Simulation summary

| formula | symmetry | case | functional | remark | result | observed |
|---|---|---|---|---|---|---|
| C1 Se1 Ta2 Te1 | #8 | - | LDA | - | density of states within about 0.4 eV of the Fermi level 0.210 states/eV per atom | - |
| Ca6SnPbNF | F-43m | - | LDA | - | volume 22.0 Å³/atom | - |
| Pb3 S1 Se3 Zn1 | #38 | - | r2SCAN | - | electron effective mass 0.25 m_e | - |
| Hf1 Ni1 Si3 Ta1 | #38 | - | PBEsol | - | calculated band gap 0.00 eV | - |
| TaMnIrAl | F-43m | -0.75% uniaxial strain along [111] | LAK | - | volume 14.3 Å³/atom | - |
| N1 Nb2 Ta1 | #65 | - | HSE06 | - | calculated band gap 0.00 eV | - |
| Ba2 F2 O1 Se2 Zn2 | #139 | - | PBEsol | - | formation energy -2.16 eV/atom | - |
| zinc-blende ZnSe | #216 | at 0.5 GPa | LDA | doubtful | static dielectric constant 10.0 | ZnSe (F-43m) at ambient pressure: static permittivity 9.1 (unclamped) |
| Cu1 Fe1 Ni2 | #123 | - | r2SCAN+rVV10 | - | calculated band gap 0.00 eV | - |
| Al1 O2 S1 Y1 | #99 | on the lattice of BiAlO2S | LDA | - | calculated smallest direct gap 2.942 eV | - |
| Hf3MnO | Pm-3m | - | r2SCAN | - | density 11.96 g/cm³; mean distance to the nearest neighbour 2.373 Å; lattice constant a 4.383 Å; mean distance from the Hf site to its 2 nearest neighbours 2.191 Å | - |
| Cd1 Mg1 S1 Se1 | #156 | at 2 GPa | r2SCAN | - | volume 24.8 Å³/atom | - |
| Hf3Cu | P4/mmm | - | LDA | - | lowest optical phonon at the zone centre (negative if imaginary) 80.39 cm⁻¹ | - |
| Li1 Ni1 Pb1 Sc1 | #216 | - | rVV10 | - | formation energy -0.37 eV/atom | - |
| L12 FePt3 | Pm-3m | +1.6% biaxial strain in the (001) plane | PET-OMat-S (machine-learned potential) | not the ground state | volume 15.1 Å³/atom | unstrained FePt3 (Pm-3m): volume 14.42 Å³/atom (diffraction) |
| Sc3As2S | P-3m1 | +2.4% biaxial strain in the (0001) plane | LDA | without LO-TO splitting | highest zone-center phonon 301 cm-1 | - |
| Al1 Ir1 Li1 Ta1 | #216 | - | RPA@r2SCAN | - | formation energy -0.70 eV/atom | - |
| Bi1 Cl6 Tl1 | #149 | - | SevenNet-0+D3(BJ) (machine-learned potential) | - | lowest optical phonon at the zone centre (negative if imaginary) 32.17 cm⁻¹ | - |
| As1 Ge1 V6 | #200 | - | PBEsol | - | density 7.301 g/cm³; mean distance to the nearest neighbour 2.387 Å; lattice constant a 4.689 Å; mean distance from the As site to its 12 nearest neighbours 2.613 Å | - |
| Zn2CdHgS4 | P-42m | - | Stillinger-Weber (force field) | - | bulk modulus 76 GPa | - |
| Ta2Pt3 | I4/mmm | - | PBEsol | - | density 19.37 g/cm³; mean distance to the nearest neighbour 2.715 Å; lattice constant a 3.392 Å; lattice constant c 14.11 Å; mean distance from the Ta site to its 14 nearest neighbours 2.968 Å | - |
| Zr3SSe5 | P31m | - | rev-vdW-DF2 | - | calculated band gap 0.31 eV | - |
| LaTiN2 | P4/mmm | on the lattice of LaMoN2 | LDA | - | density of states within about 0.2 eV of the Fermi level 0.509 states/eV per atom; mean Fermi velocity 2.764 10⁵ m/s | - |
| MgZn2Te3 | Cmc21 | - | HSE06 | - | calculated band gap 2.50 eV | - |